DFT results

| Formula | Symmetry | System | Theory | Volume per atom [Å^3/atom] | measured |
|---|---|---|---|---|---|
| Cd₃InNS₃ | Cm | - | r2SCAN+rVV10 | 22.4 | - |
| ReW₉ | P4/mmm | - | r2SCAN meta-GGA | 15.8 | - |
| C₉Li | P6/mmm | - | r2SCAN meta-GGA | 8.7 | - |
| Be₅P₈Zn₇ | P4̄m2 | - | r2SCAN meta-GGA | 16.1 | - |
| BOsZr | I4₁md | - | r2SCAN meta-GGA | 14.9 | - |
| NSc₆Zn₂ | R3̄ | - | r2SCAN meta-GGA | 18.9 | - |
| CuScSn | P6₃mc | - | r2SCAN+rVV10 | 18.8 | - |
| B₂FeMn | I4₁md | - | r2SCAN meta-GGA | 8.2 | - |
| Bi2Cd2O7 | Fd-3m | - | HSE06 hybrid DFT | 13.7 | - |
| Sr3Sc2O6 | I4/mmm | - | r2SCAN meta-GGA | 15.0 | - |
| TiTa3 | Immm | - | r2SCAN meta-GGA | 17.8 | - |
| Ga₇Hg₄InO₁₆ | R3̄m | - | r2SCAN+rVV10 | 11.9 | - |
| LiN₂OTa₄ | R3̄m | treated as non-magnetic | r2SCAN meta-GGA | 12.6 | - |
| CNTa₄ | C2/m | - | r2SCAN+rVV10 | 13.5 | - |
| monoclinic indium germanate | - | - | r2SCAN meta-GGA | 13.0 | volume = 12.54 Å³/atom (diffraction) |
| Be₂Cr | P6₃/mmc | - | GGA-PBEsol | 8.7 | - |
| Ge₂Ni₉Si | P4/mmm | - | r2SCAN meta-GGA | 10.8 | - |
| Ba₇O₂₄Pb₄SrTi₄ | P4̄3m | - | r2SCAN meta-GGA | 14.0 | - |
| Ti3WC | Pm-3m | - | r2SCAN meta-GGA | 14.4 | - |
| BLuN₂ | R3̄c | - | r2SCAN meta-GGA | 10.5 | - |
| C₂Ta₂Ti | R3̄m | - | r2SCAN meta-GGA | 12.4 | - |
| antiperovskite Mg₃NP | - | - | r2SCAN meta-GGA | 14.3 | - |
| Re₄Si₂Y | P4₂/mnm | - | r2SCAN meta-GGA | 16.0 | - |
| BiCa₄Sb₃ | P3m1 | - | r2SCAN meta-GGA | 32.8 | - |
| GePd₈ | I4/mmm | - | r2SCAN meta-GGA | 14.8 | - |
| Ti8Ga4N | P4/mbm | - | r2SCAN meta-GGA | 15.1 | - |
| BiHf₂O₈Sc | Imm2 | - | r2SCAN meta-GGA | 12.7 | - |
| Al₂Hg₂Ni₄Zn | I4/mmm | - | r2SCAN meta-GGA | 13.7 | - |
| TiIr5Si | P4/mmm | - | r2SCAN meta-GGA | 14.5 | - |
| LiTa6C6F2 | P-4m2 | - | r2SCAN meta-GGA | 11.3 | - |
| B₃CoTi | Cmcm | - | r2SCAN meta-GGA | 8.2 | - |
| Fe₆HP₂ | Fm3̄m | - | r2SCAN meta-GGA | 10.8 | - |